First-principles data

| compound | space group | case | method | remark | result | measured |
|---|---|---|---|---|---|---|
| SiI3At | #31 | - | DD-r2SCANH | - | calculated smallest direct gap 4.424 eV | - |
| Mg2Cd2ZnTe5 | Cm | - | HSE06 | - | calculated smallest direct gap 2.336 eV | - |
| Ga2Se2Te | I41md | +1% biaxial strain in the (100) plane, other dimensions held | MS2 | - | calculated smallest direct gap 2.122 eV | - |
| LiB3S5 | #1 | - | r2SCAN50 | - | calculated smallest direct gap 6.200 eV | - |
| LiLa2O3H | Immm | - | HSE06 | - | calculated smallest direct gap 3.999 eV; hole mass (harmonic mean over directions) 0.894 m_e | - |
| pyrochlore Bi2Sn2O7 | Fd-3m | +2% uniaxial strain along [110], other dimensions held | M08-SO | - | calculated smallest direct gap 6.504 eV; median energy of the optical transitions 10.12 eV | - |
| Nb2O5 | #2 | pressurized to 4 GPa | HSE06+D3 | - | calculated smallest direct gap 4.400 eV; hole mass (harmonic mean over directions) 2.066 m_e | Nb2O5 (orthorhombic T-phase, Pbam) at ambient pressure: band gap 3.42 eV (powder, UV-vis spectroscopy) |
| delafossite AgInO2 | - | ε_biax = -1% in the (11-20) plane | HSE06 | - | calculated smallest direct gap 2.622 eV; energy relative to the unstrained cell 2.646 meV/atom; mean in-plane stress, positive in tension -2.706 GPa | unstrained AgInO2 (3-layer polytype, R-3m): smallest direct gap 3.0 eV (powder, diffuse reflectance) |
| NbNO2F6 | #12 | pressurized to 1.5 GPa | rev-vdW-DF2 | - | calculated smallest direct gap 3.615 eV | - |
| ordered Sn0.1Ge0.1Si0.8 | #44 | -1% [001] uniaxial strain | GFN1-xTB (tight binding) | - | calculated smallest direct gap 0.173 eV | - |
| Sr3Pb3N2Bi2 | #164 | pressurized to 2 GPa | HSE06 | doubtful: the gap is so narrow that the bands may be crossed or inverted | calculated smallest direct gap 0.144 eV | - |
| C18H12F4 | P-1 | -2% uniaxial strain along [010] | Hartree-Fock | - | calculated smallest direct gap 7.839 eV | - |